DFT results

compound & space group & case & measured & theory & result \\
\hline
ordered Hg₀.₅Zn₀.₅Te & No. 160 & (112̄0) facet, 8.9 Å thick film & - & PW91 & electron affinity (EA) 4.0 eV \\
antifluorite Li₂Se & - & - & volume 18.05 Å³/atom (diffraction) & DFT-PBEsol & mean atomic volume 18 Å³/atom \\
zincblende BAs & - & (110) facet, 21.9 Å thick film & - & DFT-PBE & E_vac − E_VBM 5.0 eV \\
InGa₅P₃As₃ & No. 157 & (101̄0) facet, 6.0 Å thick film & - & DFT-PBE & electron affinity (EA) 4.5 eV \\
RuO2 & P42/mnm & neutral B interstitial, 24-atom cell & - & DFT-PBEsol & maximum host-atom displacement 0.325 angstrom \\
Bi₃SbSeTe₅ & No. 8 & - & - & MACE-MPA-0+D3(BJ) (machine-learned potential) & bulk modulus B 35 GPa \\
strontium iron arsenide SrFe₂As₂ & No. 139 & (101) facet, 7.5 Å thick film & - & DFT-PBE & mean nearest-neighbor separation 2.504 angstrom; slab thickness d between the centres of the outermost atoms 6.403 angstrom; closest atom–atom distance 2.315 angstrom \\
WTaO4 & P-421m & neutral O vacancy (next to 2 Ta and 1 W), 24-atom cell & - & revPBE & N(E) within ~0.4 eV of E_F 0.376 states/eV per atom \\
tetragonal WSi2 & I4/mmm & neutral W vacancy, 27-atom cell, Si-rich & - & DFT-PBEsol & E_form 2.1 eV \\
V2AlC MAX phase & P63/mmc & (10-10) surface, 10.1 Å film & - & DFT-PBE & mean nearest-neighbor separation 2.173 angstrom; slab thickness d between the centres of the outermost atoms 9.121 angstrom; closest atom–atom distance 1.958 angstrom \\
Si5PC2 & Cm & far pair & - & DFT (LDA) & N(E) within ~0.4 eV of E_F 0.196 states/eV per atom; binding energy E_b of the defect pair (negative for attraction) -1.313 eV \\
cesium chloride CsCl & - & (110)-oriented slab, thickness of about 14 Å, with substitution of the outermost Cl by I & - & DFT-PBE & theoretical smallest direct gap 3.208 eV \\